Simulation summary

Calculations on In4TeS3 [Pm] with AM05 (remark: doubtful: it includes the strain energy of another functional's geometry) yield a ΔE_f of -0.39 eV atom⁻¹.

With r2SCAN meta-GGA, we obtain for SrB2PtO6 [R-3] (at 6 GPa) a lowest optical phonon frequency at Γ (imaginary shown as negative) of 127.8 cm-1, an average high-frequency dielectric constant of 4.095, a directionally averaged long-wavelength refractive index of 2.023 and an optical birefringence (extraordinary minus ordinary) of -0.342.

With MACE-MPA-0 (machine-learned potential), we obtain for Sr3Sc4O9 [R3] a mean atomic volume of 14.1 Å³ per atom.

With HSE06 hybrid DFT, we obtain for In3Ga2As4Sb [R3m] (+2% biaxial strain in the (0001) plane) a mean atomic volume of 28.3 Å³ per atom.

With HSE06 hybrid DFT, we obtain for ScAgPdIn [F-43m] (remark: without LO-TO splitting) a highest-frequency Γ mode without LO–TO splitting of 205 cm-1.

Calculations on TiTaSi4 [F222] with HSE12s yield a mean atomic volume of 14.1 Å³ per atom.

With DFT (PBEsol), we obtain for LaLuH4 [P4/mmm] (1 + 1 superlattice) a mean atomic volume of 12.2 Å³ per atom.

Calculations on ordered Cd0.25Zn0.75O [R-3m] with PET-OMat-S (machine-learned potential) yield a G_H of 51.13 GPa, an E_Hill of 137.8 GPa, an elastic stiffness coefficient c11 of 224.5 GPa, an elastic stiffness coefficient c12 of 122.0 GPa, an elastic stiffness coefficient c13 of 104.1 GPa and an elastic stiffness coefficient c33 of 246.7 GPa.

With PET-OMat-S (machine-learned potential), we obtain for W2Mo4C5Si [P3m1] a lowest optical phonon frequency at Γ (imaginary shown as negative) of 70.92 cm-1.

In experiments on NiGe (Pnma), the volume is 13.40 Å³/atom (diffraction). Calculations on NiGe [P213] with r2SCAN meta-GGA yield a mean atomic volume of 12.7 Å³ per atom.

With r2SCAN meta-GGA, we obtain for AgBC4P2N2 [Cmm2] (remark: without LO-TO splitting) a highest-frequency Γ mode without LO–TO splitting of 2308 cm-1.

With DFT (PBEsol), we obtain for AgZn2InO4 [I-42m] (-3% uniaxial strain along [110]) a theoretical energy band gap of 0.00 eV.